First-principles data

Q: What does HSE06@PBE give for a 2D form of monoclinic ordered W$_{0.5}$Mo$_{0.5}$S$_{2}$ in Pm, #6 (2 layers) (remark: doubtful)?
A: The ionization potential is 5.57 eV.

Task: estimate the DFT (r2SCAN) result for NaCl-type stannous selenide.
Answer: volume 27.2 Å³ per atom
Experimentally, SnSe (Fm-3m) has a volume of 27.27 Å³/atom (diffraction).